* scheelite SrWO4: GGA-PBE (remark: of the electrons alone, at long wavelengths) RI 1.86, optical birefringence 0.00961; vs measured: refractive index 1.8696 (scheelite, at 546.1 nm, in the basal plane)
* X2-Y2SiO5: r2SCAN+D3 (remark: of the electrons alone, at long wavelengths) RI 1.82, optical birefringence 0.0286; vs measured: refractive index 1.8 (monoclinic C, single crystal)
* cubic BAs [F-43m]: HSEsol (remark: of the electrons alone, at long wavelengths) RI 2.98, optical birefringence 0.000; vs measured: refractive index 3.29 (at 657 nm, Fabry-Perot interference)
* B3 AlP: r2SCAN+D3 (remark: of the electrons alone, at long wavelengths) RI 2.70, optical birefringence 0.000; vs measured: refractive index 3.03 (near the band gap wavelength)
* 1:2 ordered perovskite Ba3MgTa2O9: GGA-PBEsol (remark: of the electrons alone, at long wavelengths) RI 2.16, optical birefringence 0.0263
* SrGa2S4 [Fddd]: PBE+D3 (remark: of the electrons alone, at long wavelengths) RI 2.33, optical birefringence 0.253
* orthorhombic YFeO3 [Pnma], on the r2SCAN structure: HSE (remark: on the structure from r²SCAN, of the electrons alone, at long wavelengths) RI 2.23, optical birefringence 0.0499; vs measured: size of the birefringence 0.034 (single crystal, n_a - n_b, light along c, wavelengths 1100-1800 nm; later compensator data somewhat smaller, polarization rotation spectrum)
* rock salt KI: revPBE+D3 (remark: of the electrons alone, at long wavelengths) RI 1.68, optical birefringence 0.000; vs measured: refractive index 1.6201 (at 10020 nm, 298 K)